Computed values

With HSE06, we obtain for a neutral oxygen-site vacancy (site 1 of 3) in monoclinic GaYO₃ (C2/c, no. 15) (cell size N_atoms = 40) a greatest distance moved by any host atom of 0.303 Å. Calculations on a cubic Ag₂Pd₆B(111) slab (Fm3̄m, no. 225) (slab thickness = 13.9 Å) with PBEsol yield a work function φ of 5.02 eV. With r²SCAN, we obtain for a neutral iron antisite on the cobalt site (site 2 of 2) in monoclinic Ni₂PdCoFe₄ (Pm, no. 6) (48-site supercell, all Δμ = 0 relative to the elemental phases) an E_form of 0.47 eV. With PBEsol, we obtain for the (010) surface of Ba5Bi2O2 (C2/m) (8.3 Å film) a surface energy γ of 0.46 J m⁻². Calculations on the (001) surface of ZrTi2V2N5 (I4/mmm) (10.6 Å film) with HSE06 (remark: doubtful: it includes the strain energy of another functional's geometry) yield a surface energy γ of 1.19 J m⁻². Calculations on tetragonal Al₂MgSe₄ (I4̄2m, no. 121) with AM05 yield a cell volume per atom of 25.6 Å3/atom. With HSE06, we obtain for scandium substituting for zirconium (11-fold site) in trigonal Bi₂AuZr₆ (P31m, no. 157) (substituted fraction x = 1/18) a DOS within ~0.4 eV of EF of 0.519 states/eV per atom. With HSE06, we obtain for cubic Mg₄Se₃O (Pm3̄m, no. 221) an absorption edge at α = 10 μm⁻¹ of 4.309 eV, a reflectance R at λ = 589 nm of 16.38 %, an index of refraction at 589 nm of 2.360, a k at 589 nm of 0.000, an index of refraction at 193 nm of 3.437 and a k at 193 nm of 1.367. With r²SCAN, we obtain for the (101) surface of Ag4Cu (I4/m) (10.0 Å film) a surface energy γ of 1.19 J m⁻². Calculations on trigonal Bi₂Pb₂Se₅ (P3̄m1, no. 164) with r²SCAN+rVV10 yield a unit-cell edge length a of 4.227 Å and a c of 16.88 Å. When it is measured, a = 4.22, c = 16.42 Å (Bi2Pb2Se5 type). Calculations on monoclinic W₄Nb (C2/m, no. 12) with HSE03 yield a DOS within ~0.2 eV of EF of 0.335 states/eV per atom. Calculations on a triclinic Nb₂Cu₃O₈(010) slab (P1̄, no. 2) (slab thickness = 9.6 Å) with r²SCAN (remark: not the ground state) yield a surface energy γ of 2.37 J m⁻². Calculations on Mn3BeSe4 (P-43m) with SevenNet-l3i5 (machine-learned potential) (remark: not the ground state) yield a formation energy from the elements of -0.48 eV per atom. With PBEsol, we obtain for a trigonal Zn₂CaBaGe₂(112̄0) slab (P3̄m1, no. 164) (slab thickness = 6.5 Å) a mean nearest-neighbour distance of 2.708 Å, a vertical distance between the film's topmost and bottommost nuclei of 4.684 Å and a minimum atomic pair distance r_min of 2.461 Å. With PET-OMAD-S (machine-learned potential), we obtain for tetragonal Al₂LiSc₂ (P4/mbm, no. 127) a cell volume per atom of 19.8 Å3/atom. Calculations on an orthorhombic Cd₅S₂Se₃(100) slab (Imm2, no. 44) (slab thickness = 8.5 Å) with r²SCAN yield a calculated band gap of 1.91 eV. Calculations on rhombohedral AlZnCu₂Sc₄ (R3̄m, no. 166) with PET-MAD-S 1.6 (machine-learned potential) (remark: without LO-TO splitting) yield a highest phonon wavenumber at q = 0 (without LO–TO splitting) of 307 cm-1. With r²SCAN, we obtain for a tetragonal AlIr₂NbCa(100) slab (I4̄m2, no. 119) (slab thickness = 6.2 Å) a surface energy γ of 1.67 J m⁻². Calculations on a trigonal Pb₂SrTe₃(112̄0) slab (P3̄m1, no. 164) (slab thickness = 11.5 Å) with HSE06 yield a surface energy γ of 0.44 J m⁻². Calculations on orthorhombic Pt₂B (Fddd, no. 70) with PET-MAD-S 1.6 (machine-learned potential) yield a bulk modulus of 215 GPa. Calculations on RhPd2In6 (P-3m1) with PET-MAD-S 1.6 (machine-learned potential) yield a formation energy from the elements of -0.46 eV per atom. With PBEsol+SOC, we obtain for rhombohedral TbC₃O₆H₃ (R3m, no. 160) a DOS within ~0.4 eV of EF of 0.413 states/eV per atom, a largest on-site spin moment of 5.772 Bohr magnetons and a largest orbital moment magnitude on any atom of 1.614 Bohr magnetons. In the lab, TbC3O6H3 (R3m) shows an ordered moment of 8.86 μB (for Tb, 1.5 K, neutron powder diffraction in a 3 T field). Calculations on hexagonal In₉Ir₂Ba (P6/mmm, no. 191) with HSE06 yield a DOS within ~0.4 eV of EF of 0.173 states/eV per atom. Calculations on monoclinic Zn₅LiCu₈ (C2/m, no. 12) with PBEsol yield a longitudinal sound velocity vl (polycrystalline) of 4.735 km s⁻¹, a transverse acoustic velocity vT in polycrystalline form of 2.268 km s⁻¹ and an elastic Debye temperature θD of 331.1 K. With HSE06, we obtain for a tetragonal Sr₃BaS₄(110) slab (P4/mmm, no. 123) (slab thickness = 9.1 Å) a surface energy γ of 0.37 J m⁻². Calculations on a neutral Bi vacancy (site 1 of 2) in SrBi2SnO6 (R3) (30-atom cell) with DD-RSH-CAM yield a calculated largest eigenvalue gap in the neighborhood of the Fermi level of 1.388 eV, a calculated energy of the lowest unoccupied state relative to the highest occupied state of 1.322 eV and a largest on-site spin moment of 0.147 Bohr magnetons. Calculations on Tl2O2ClBr (Pmm2) with r²SCAN+D3(BJ) (remark: doubtful) yield an orientationally averaged effective hole mass (harmonic average) of 1.707 m0. Calculations on phosphorus substituting for carbon in GaTi₂C MAX phase (substituted fraction x = 1/8) with r²SCAN+D3(BJ) yield an energy of substitution of 1.16 eV. With TM, we obtain for a neutral phosphorus antisite on the sulfur site in rhombohedral CaPS₃ (R3̄, no. 148) (cell size N_atoms = 40) a net μ_spin per cell of 1 Bohr magnetons and a largest on-site spin moment of 0.322 Bohr magnetons. With optB88-vdW, we obtain for a neutral Sr-on-Ca antisite (site 3 of 3) in SrCa5Ag6 (P2/m) (24-atom cell) a DOS within ~0.4 eV of EF of 0.679 states/eV per atom. With HSE03, we obtain for tetragonal CoRhP (P4/nmm, no. 129) a DOS within ~0.4 eV of EF of 0.591 states/eV per atom. With PBEsol, we obtain for a neutral aluminum-site vacancy (site 2 of 3) in tetragonal AlCoRuNb (P4mm, no. 99) (48-site supercell, all Δμ = 0 relative to the elemental phases) (remark: not the ground state) an E_form of 3.56 eV.